PET-OMat-S (machine-learned potential) predicts that Pt4AgCuIn2 (P4/mmm) has a volume per atom of 16.5 Å³ per atom.
GGA-PBE gives trigonal Al2AsP (No. 156) a density of 2.994 g cm⁻³, a mean nearest-neighbour distance of 2.412 angstrom, an a-axis lattice constant of 3.964 angstrom, a c-axis length of 6.514 angstrom and an average distance from the Al site to its 4 nearest neighbors of 2.433 angstrom.
Measurements on unstrained GeO2 (rutile, P42/mnm) find a band gap of 4.68 eV. HSE06@PBE gives ideal β-cristobalite GeO2 ((110) in-plane biaxial strain of +2%, no out-of-plane cell relaxation) a calculated direct gap Eg,dir of 3.736 eV.
GGA-PBEsol predicts that W2Mo3 (Fmmm) has a volume per atom of 15.5 Å³ per atom.
DFT-LDA predicts that Cu2AsBr (R3m) (remark: without LO-TO splitting) has a highest-frequency Γ mode without LO–TO splitting of 290 cm^-1.
SevenNet-0 (machine-learned potential) gives CaPbS2 (R-3m) a volume per atom of 25.4 Å³ per atom.
PBEsol+D3(BJ) predicts that orthorhombic B3GaN2P2 (No. 25) has a frequency of the lowest Γ-point optical mode (negative values denote imaginary frequencies) of -203.4 cm^-1.
GGA-PBE predicts that rhombohedral FMn2P (No. 166) has a density of 4.445 g cm⁻³, a mean nearest-neighbour distance of 2.427 angstrom, an a-axis lattice constant of 3.626 angstrom, a c-axis length of 15.73 angstrom and an average distance from the F site to its 6 nearest neighbors of 2.571 angstrom.
PBE+D3(BJ) predicts that orthorhombic NbS8W3 (No. 25) (-1.2% uniaxial deformation along [001]) has a volume per atom of 17.5 Å³ per atom.
As measured, SiO2 (C2221) has a volume of 15.08 Å³/atom (diffraction). MACE-MPA-0 (machine-learned potential) gives orthorhombic tridymite (SiO2) (C2221) a volume per atom of 15.8 Å³ per atom.
In the lab, BN (hexagonal (h-BN), P63/mmc) at ambient pressure shows a band gap of 5.8 eV (reflection). PBE0 gives h-BN (P63/mmc) (at 3 GPa) a calculated Eg of 5.16 eV.
HSE03 gives orthorhombic HfO6Pb2Ti (No. 38) (at a pressure of 1.5 GPa) a calculated direct gap Eg,dir of 3.150 eV.
rev-vdW-DF2 predicts that orthorhombic Mo3S8W (No. 25) (+1% biaxial strain parallel to (010)) has a reciprocal of the direction-averaged inverse hole effective mass of 0.716 mₑ, a strain-induced change in total energy of 2.818 meV per atom and an average in-plane stress (tensile positive) of 2.673 GPa.
r²SCAN predicts that Zr3NbO8 (Pmm2) (remark: doubtful) has an electronic density of states near the Fermi level (within about 0.4 eV) of 0.306 states/eV per atom.
PBE+D3(BJ) predicts that trigonal GaIn3SSe3 (No. 156) (+1% biaxial strain parallel to (0001)) (remark: doubtful: the gap is so narrow that the bands may be inverted) has a reciprocal of the direction-averaged inverse hole effective mass of 0.093 mₑ.
GGA-PBE predicts that monoclinic CO8Si3 (No. 5) has a volume per atom of 12.2 Å³ per atom.
r²SCAN predicts that orthorhombic FeInNP (No. 25) ((001) in-plane biaxial strain of +3%, no out-of-plane cell relaxation) has a calculated Eg of 0.00 eV.
In experiments on unstrained HfO2 (phase not stated), the smallest direct gap is 5.9 eV. HSE06@PBE gives t-HfO2 (-1.5% biaxial strain parallel to (001)) a calculated direct gap Eg,dir of 6.590 eV.
GGA-PBEsol predicts that CrTiNbN3 (P3m1) (-1% biaxial strain in the (0001) plane) has a magnetic moment of 0.37 μB/atom.
GGA-PBE predicts that Si4GeC3 (Cm) (-0.75% uniaxial strain along [010]) has an a-axis lattice constant of 12.40 angstrom, a b of 3.194 angstrom, a c-axis length of 5.815 angstrom, a density of 3.592 g cm⁻³, a mean nearest-neighbour distance of 1.964 angstrom and a minimum first-shell coordination distance d_min of Si of 1.902 angstrom.
GGA-PBEsol gives orthorhombic GeSi3Ta2 (No. 38) a density of 9.710 g cm⁻³, a mean nearest-neighbour distance of 2.686 angstrom, an a-axis lattice constant of 4.646 angstrom, a b of 4.646 angstrom, a c-axis length of 8.220 angstrom and an average distance from the Ta site to its 10 nearest neighbors of 2.706 angstrom.
GGA-PBEsol predicts that HfVO4 (I-4m2) has a volume per atom of 12.4 Å³ per atom.
rSCAN predicts that monoclinic HgSe6Zn5 (No. 6) (remark: doubtful: it includes the strain energy of another functional's geometry) has a formation energy per atom of -0.73 eV per atom.
PET-OMat-S (machine-learned potential) gives HfTaSi8C10 (Cm) a frequency of the lowest Γ-point optical mode (negative values denote imaginary frequencies) of 122.6 cm^-1.
PET-MAD-S 1.6 (machine-learned potential) predicts that tetragonal C2N3Ti5 (No. 139) (-0.5% biaxial strain parallel to (110)) has a volume per atom of 9.7 Å³ per atom.
GGA-PBE predicts that hexagonal PbTe2Zn (No. 186) (fixed CdZnTe2 cell) has a mean nearest-neighbour distance of 2.713 angstrom and an average distance from the Pb site to its 4 nearest neighbors of 3.018 angstrom.
WC gives a two-dimensional structure of S3SeV2 a magnetic moment of 0.30 μB/atom.
PET-MAD-S 1.6 (machine-learned potential) gives monoclinic Mo5N8W3 (No. 8) (+2% biaxial strain parallel to (001)) a strain-induced change in total energy of 10.78 meV per atom and an average in-plane stress (tensile positive) of 8.394 GPa.
PET-OMat-S (machine-learned potential) gives antiperovskite CInY3 (+1.2% biaxial strain parallel to (110)) a strain-induced change in total energy of 3.744 meV per atom and an average in-plane stress (tensile positive) of 2.070 GPa.
HSE06@PBE gives trigonal Mg3Se4Zn (No. 156) a calculated direct gap Eg,dir of 3.059 eV.
In experiments on unstrained Bi2SeTe2 (kawazulite, R-3m), the density is 7.5 g/cm³. In experiments on unstrained Bi2SeTe2 (tetradymite type, R-3m), a = 4.28, c = 29.86 Å (hexagonal axes). PBE+D3(BJ) gives rhombohedral Bi2SeTe2 (No. 166) (-1% biaxial strain parallel to (0001)) an a-axis lattice constant of 4.255 angstrom, a c-axis length of 30.08 angstrom, a density of 7.944 g cm⁻³, a mean nearest-neighbour distance of 3.050 angstrom, a minimum first-shell coordination distance d_min of Te of 3.043 angstrom and a longest Te–neighbour distance in the first coordination sphere of 3.043 angstrom.
GGA-PBE gives Ga3As2Sb (P3m1) a volume per atom of 25.8 Å³ per atom.